First-principles data

Crystal & Symmetry & System & Method & Result & experiment \\
\hline
TiRh3Zn2 & P4/nmm & - & r²SCAN & V/N 13.6 Å³/atom & - \\
Mg₂PdTe₂(101) & I-42d & - & r2SCAN+rVV10 & surface energy σ 0.68 J/m^2 & - \\
BeS₂Zn & Pmn2₁ & - & derived from a search for surface states (r2SCAN) & surface band gap as a percentage of the bulk gap at the semi-local level 99 % & - \\
HgZn6BeTe8 & P-42m & - & r2SCAN+rVV10 & V/N 28.1 Å³/atom & - \\
Ba₁₂Ir₈KO₄₈Sr₃Ta₈ & F-43m & neutral O vacancy & r²SCAN & change in total supercell magnetisation on introducing a vacancy 0.92 Bohr magnetons & - \\
NScTa(0001) & P6₃mc & - & RPBE & adsorption energy of atomic oxygen at the GGA-RPBE level -3.25 eV & - \\
rock-salt NTa & - & - & r²SCAN & mass density 15.24 g/cm3; cohesive energy E_c 7.33 eV per atom; DOS at E_F 0.365 per eV per atom & density = 15.6 g/cm³ (δ, fcc); NTa (hexagonal, P-62m): cohesive energy = 7.8 eV per atom (atomization enthalpy at 298 K, thermochemical cycle) \\
CuMg2AlTe4 & I-42m & - & r2SCAN+rVV10 & elastic shear modulus 18 GPa; Young's modulus E 47 GPa & - \\
Co₂Fe₃Mn₃Zr₄ & P-6m2 & - & r²SCAN & magnetic moment 1.29 μB per atom & - \\
BGa₂Li₃O₆ & Cmc2₁ & - & r2SCAN+rVV10 & V/N 10.0 Å³/atom & - \\
Re₈Tc₆Ti₉W₉ & Fm-3m & - & GGA-PBEsol & elastic shear modulus 134 GPa; Young's modulus E 345 GPa & - \\
K₆Mo₃O₁₃Rb(100) & P-1 & on: anion & r2SCAN+U & anion-site hydrogen adsorption energy ΔE_ads -2.80 eV & - \\
Ga₃O₇P & R3m & - & r²SCAN & V/N 11.1 Å³/atom & volume = 11.06 Å³/atom (293 K, diffraction) \\
AlBeMnMo₂Nb₂Si & Ima2 & - & r²SCAN & elastic shear modulus 127 GPa; Young's modulus E 311 GPa & - \\
Th9In2As8 & R-3m & - & r²SCAN & V/N 27.4 Å³/atom & - \\
AlF3 & Pm-3m & - & r²SCAN & magnetic moment 0.00 μB per atom & - \\
As₂AuGa₂InTe₂ & P-4m2 & - & r²SCAN & B_0 57 GPa & - \\
P₂SnZn & P31m & - & r2SCAN+rVV10 & magnetic moment 0.00 μB per atom & - \\
O₁₃Ti₈ & R-3 & - & r2SCAN+U & magnetic moment 0.00 μB per atom & - \\
SnO2 & P21/c & (10-2) surface & r2SCAN+rVV10 & surface energy σ 1.80 J/m^2 & - \\
C₂Hf₃Pb₂(0001) & P-3m1 & - & r²SCAN & electron work function 4.82 eV & - \\
Al₃Hf₂Ir₃Os₃Zr & P3m1 & - & r²SCAN & mass density 15.00 g/cm3; decomposition energy (negative if stable) 14 meV/atom; cohesive energy E_c 7.12 eV per atom & - \\
W3MoS8 & P-6m2 & - & HSE06 & calculated energy gap 1.31 eV & Mo0.25W0.75S2 (alloy, P63/mmc): band gap = 2.27 eV (1 layer, 300 K, scanning tunnelling spectroscopy) \\
Ge₁₀In₂Ni₁₀Pb₃Sn₄(010) & Amm2 & another cut, no spin & GGA-PBEsol & surface energy σ 0.40 J/m^2 & - \\